Computed values

When AlGaPAs (space group #26) (+2.4% shear strain between [001] and [010]) is calculated with PBEsol+D3(BJ), the calculated bandgap is 1.03 eV. When CaRuO2S (space group #123) is calculated with MACE-MPA-0 (machine-learned potential), the formation energy from the elements is -1.33 eV atom⁻¹. We ran r2SCAN on tetragonal TlS (space group I4/mcm) (at 4 GPa) and found that its ΔV/V is -10.03 %. When a 2D sheet of bismuth(III) sulfide (Bi2S3) (on the lattice of Bi2Se3) is calculated with r2SCAN+D3(BJ), the valence band maximum below the vacuum level is 6.09 eV. Measurements on BaTiO3 (tetragonal perovskite) find a band gap of 3.2 eV (approximate value). We ran GW (G0W0 from LDA) on rhombohedral BTO (space group #160) and found that its calculated bandgap is 4.16 eV. When Mg2InPO2 (space group #139) is calculated with LDA, the density of electronic states g(E) within roughly 0.2 eV on either side of the Fermi level is 0.127 states/eV per atom. When HfSiC2 (space group #156) is calculated with r2SCAN, the harmonic average of the effective mass of holes over crystal directions is 1.066 m_e. We ran SevenNet-l3i5 (machine-learned potential) on ordered RuSi0.25Ge0.75 (space group #146) and found that its incompressibility is 143 GPa. We ran PET-OMat-S (machine-learned potential) on Cr5FeSe3Te3 (space group #156) and found that its incompressibility is 57 GPa. In experiments on unstrained GaAs (F-43m), the volume is 22.59 Å³/atom (diffraction). We ran RPBE on cubic gallium arsenide (+2% uniaxial strain along [110]) and found that its volume is 25.4 Å^3/atom. We ran PBE on RbNaBi2O4 (space group #5) and found that its conduction-band effective mass is 0.61 m_e. When Ba2FeCoO6 (space group #225) is calculated with r2SCAN, the density of electronic states g(E) within roughly 0.2 eV on either side of the Fermi level is 0.400 states/eV per atom, the spin polarization near the Fermi level is -59.81 % and the largest local spin magnetic moment μ_spin is 2.898 μ_B. We ran HSE06@PBE on monoclinic cesium dihydrogen phosphate (space group #11) (+3.38% shear strain between [001] and [010]) and found that its calculated bandgap is 7.18 eV. We ran PBEsol on In4Al2N4AsP (space group #8) (+2% uniaxial strain along [010]) and found that its volume is 17.2 Å^3/atom. When SiO2 (amorphous) is measured, the electron mass is 0.5 m_e (film, tunnelling effective mass, thermally grown thin oxide, Fowler-Nordheim tunnelling). We ran PBEsol on silica (SiO2) (space group #46) (+1.5% biaxial strain in the (001) plane, other dimensions held) and found that its conduction-band effective mass is 0.60 m_e. We ran r2SCAN+D3(BJ) on InSbSe3 (space group R3m) (-1.5% biaxial strain in the (0001) plane) and found that its strain perpendicular to the (0001) plane is 1.451 %. When CsRbNaScF6 (space group #129) is calculated with PET-MAD-S 1.6 (machine-learned potential), the G_Hill is 23.69 GPa, the VRH-averaged elastic modulus E is 59.84 GPa, the maximum phonon frequency at Γ (simulation cell) is 512.6 cm-1, the ΔE relative to the F-43m configuration is -3.948 meV/atom, the Poisson's ratio from the Hill-averaged bulk and shear moduli is 0.263 and the longitudinal acoustic velocity (polycrystalline average) is 4.262 km/s. We ran PBEsol on ordered PTe0.5Se0.5 (space group #166) and found that its calculated bandgap is 0.00 eV. We ran PBE on KHgSb (space group #194) and found that its formation energy from the elements is -0.37 eV atom⁻¹. We ran PBE on GeSi3C3Sn (space group Pm) and found that its density of electronic states g(E) within roughly 0.2 eV on either side of the Fermi level is 0.096 states/eV per atom. When Cs2LiGaI6 (space group #123) is calculated with SevenNet-l3i5 (machine-learned potential), the incompressibility is 14 GPa. We ran PBE on NbZr2O6 (space group P-3m1) (+1% biaxial strain in the (11-20) plane) and found that its density of electronic states g(E) within roughly 0.2 eV on either side of the Fermi level is 0.665 states/eV per atom, its energy difference ΔE with respect to the unstrained lattice is 1.991 meV/atom and its mean in-plane stress (negative in compression) is 3.256 GPa. We ran PBEsol on Ti2Ni2GeSi3 (space group #6) and found that its density of electronic states g(E) within roughly 0.2 eV on either side of the Fermi level is 0.627 states/eV per atom. When ordered Mg0.5Zn0.5O (space group #122) (-1% biaxial strain in the (100) plane) is calculated with MACE-MPA-0 (machine-learned potential), the energy difference ΔE with respect to the unstrained lattice is 0.857 meV/atom and the mean in-plane stress (negative in compression) is -1.132 GPa.